Calculated properties

According to rev-vdW-DF2, NbV2S2Se4 (space group P3m1) (spins ferromagnetic) (remark: doubtful) has a magnetization M of 0.23 μB/atom.
At the PBEsol level, LaCuO3 (space group R-3c) (+1% biaxial strain in the (0001) plane, other dimensions held) (remark: doubtful) shows a mean biaxial stress (tension positive) of 3.740 GPa.
According to r2SCAN, In4P2BiSb (space group Pm) (ordered, space group Pm, 83% unlike pairs) has a D_calc of 5.710 g/cc, an average nearest-neighbor distance of 2.671 angstrom, a lattice parameter a of 7.715 angstrom, a unit-cell edge length b of 8.871 angstrom, a cell parameter along the c axis of 10.86 angstrom and a β (conventional cell) of 90.57 deg.
At the revTPSS level, Ni5CuSi4 (space group P4/mmm) shows a density of states within about 0.2 eV of the Fermi energy of 0.350 states/eV per atom.
At the SevenNet-l3i5 (machine-learned potential) level, Zr4AuCu (space group I422) shows a formation enthalpy of -0.24 eV per atom.
According to PBEsol, Fe2Ni7 (space group P-31m) has a theoretical VBM–CBM gap of 0.00 eV.
According to MACE-MPA-0 (machine-learned potential), LaNbVSi2C (space group P4/mmm) (at 10 GPa) has a cell volume per atom of 15.8 Å^3/atom.
According to PET-OMat-S (machine-learned potential), Y3GeC (space group Pm-3m) (remark: without LO-TO splitting) has a highest Γ-point phonon frequency of 432 1/cm.
At the r2SCAN level, Ru3Ge (space group Fm-3m) shows a cell volume per atom of 14.1 Å^3/atom.
According to HSE06, La2FeNiO6 (space group R-3) (remark: doubtful: the run may have ended in a false, metastable or unconverged electronic or spin state) has a magnetization M of 0.40 μB/atom.
At the PBEsol level, Mg3Zr2TaZn3Sn3 (space group P-1) (P-1 order with 67% unlike pairs) shows a density of states within about 0.4 eV of the Fermi energy of 0.454 states/eV per atom.
According to GW (G₀W₀@HSE06), MoSbF6 (space group R-3) has a theoretical VBM–CBM gap of 5.07 eV.
According to LDA, anatase-type zirconia (remark: doubtful: it includes the strain energy of another functional's geometry) has a ΔE relative to Pbcn of 10.83 meV per atom.
In experiments on WC (P-6m2), the formation enthalpy is -38.09 kJ/mol (298 K). According to LDA, WC (space group Fm-3m) has a formation enthalpy of 0.18 eV per atom.
According to PBEsol, Ca2Ni2O5 (space group P4/mmm) has a formation enthalpy of -1.77 eV per atom.
According to r2SCAN, Y3MnAl3Ga2 (space group P-62m) (in the Y3MnAl3Si2 lattice) has an average nearest-neighbor distance of 2.750 angstrom and a mean distance between the gallium site and the 9 closest atoms of 2.864 angstrom.
At the r2SCAN level, Sc2Hg3Sb4 (space group P-43m) (+1.2% uniaxial strain parallel to [110]) shows a D_calc of 6.793 g/cc, an average nearest-neighbor distance of 2.856 angstrom, a shortest bond length from Sc to its first coordination sphere of 2.850 angstrom, a maximum first-shell bond length around scandium of 2.869 angstrom and an average lateral strain of -0.456 %.
According to r2SCAN, TiW2Mo4Al (space group R3m) has a lattice parameter a of 4.464 angstrom, a cell parameter along the c axis of 43.40 angstrom, a D_calc of 10.99 g/cc, an average nearest-neighbor distance of 2.693 angstrom, a shortest bond length from Mo to its first coordination sphere of 2.656 angstrom and a maximum first-shell bond length around molybdenum of 3.191 angstrom.
At the PBEsol level, Ir3Pt2Ni (space group C2/m) shows a cell volume per atom of 13.8 Å^3/atom.
According to TASK, Hf3VS8 (space group R-3m) has a density of states within about 0.4 eV of the Fermi energy of 0.298 states/eV per atom, a spin polarization near the Fermi level of 91.11 % and a largest local magnetic moment (spin contribution) of 1.402 μ_B.
At the LDA level, MgYCu4 (space group F-43m) shows a density of states within about 0.2 eV of the Fermi energy of 0.454 states/eV per atom.
At the PET-OMat-S (machine-learned potential) level, NaNi2In2 (space group C2/m) (on the lattice of SrNi2In2) shows a compression modulus of 33 GPa.
At the PBEsol level, KBrF2 (space group R-3m) shows a m_h* (harmonic average over directions) of 2.161 m_e, an elastic stiffness c11 of 23.68 GPa, an elastic stiffness c12 of 12.24 GPa, an elastic stiffness c13 of 15.93 GPa and an elastic stiffness c33 of 33.94 GPa.
Experiment gives PbV2O6 (Pnma) a formation enthalpy of -1842 kJ/mol (room-temperature solution calorimetry). At the RPA@r2SCAN level, lead metavanadate (PbV2O6) (space group P-31m) shows a formation enthalpy of -2.07 eV per atom.